Compound & Space group & System & Method & Remark & Result & lab value \\
\hline
Ba3LaTa4Ir4 & I4mm & - & r²SCAN & - & volume 26.3 Å³ per atom & - \\
CaMoO4 & I41/a & at 16 GPa & TASK & - & calculated band gap 4.10 eV & CaMoO4 (tetragonal scheelite, I41/a) at ambient pressure: band gap = 4.5 eV (single crystal, optical absorption) \\
NaNbWO6 & P-421m & +0.5% biaxial strain in the (001) plane & GGA-PBEsol & - & volume 12.5 Å³ per atom & - \\
chalcopyrite MgGeAs$_2$ & - & +1.2% biaxial strain in the (100) plane & DFT-LDA & - & mean electron mass 0.05 electron masses & - \\
palladium sulfide (PdS) & P6$_3$/mmc & -1% biaxial strain in the (0001) plane & MACE-MPA-0 (machine-learned potential) & without LO-TO splitting & top optical phonon 200 cm⁻¹ & unstrained PdS (tetragonal PdS, P42/m): highest zone-centre phonon = 400.1 cm⁻¹ (ceramic, 10 K, Raman scattering) \\
Ba-Pt-Hg-Ga compound BaPtHgGa$_2$ & I$\bar{4}$m2 & - & r2SCAN+rVV10 & - & density of states within about 0.2 eV of the Fermi level 0.507 states/eV per atom & - \\
Ba6MgAg & I4/mmm & - & PET-OMat-S (machine-learned potential) & - & bulk modulus 10 GPa & - \\
LaCmBr3Cl3 & P-6 & +1.5% uniaxial strain along [11-20] & GGA-PBEsol & - & lattice constant a 7.638 Å; lattice constant c 4.261 Å; density 5.604 g/cm³; mean distance to the nearest neighbour 2.934 Å; shortest distance from La to its first shell of neighbours 2.894 Å; longest distance from La to its first shell of neighbours 3.136 Å & - \\
hafnium iron boride (HfFe$_2$B$_2$) & I4/mmm & +1.5% biaxial strain in the (001) plane, other dimensions held & PBEsol+DMFT & - & largest lasting moment of a d shell in the paramagnet 0.809 μB; largest instantaneous moment of a d shell 1.901 μB; mass enhancement of the quasiparticles 1.977 & - \\
tin platinum telluride (SnPtTe$_4$) & Imma & - & r²SCAN & - & volume 31.9 Å³ per atom & - \\
RuLaBa$_{2}$O$_{6}$ & R$\bar{3}$ & [0001] axis strained uniaxially by +1% & r²SCAN & - & net moment 0.30 μB per atom & - \\
C$_{10}$H$_{12}$N$_2$O$_4$ & P$\bar{1}$ & - & DFT-LDA & - & calculated smallest direct gap 4.027 eV & - \\
C$_{17}$H$_{10}$N$_5$O$_8$Se$_4$ & P$\bar{1}$ & - & mTASK & - & hole mass (harmonic mean over directions) 2.365 m_e & - \\
C$_{13}$H$_{10}$N$_4$S$_5$ & C2 & at 0.5 GPa & rVV10 & without LO-TO splitting & top optical phonon 3285 cm⁻¹ & - \\
Ag-Cu compound AgCu$_8$ & I4/mmm & - & GGA-PBEsol & - & energy of formation 0.04 eV per atom & - \\
Co-Au compound CoAu$_7$ & I4/mmm & - & BEEF-vdW & - & net moment 0.00 μB per atom & - \\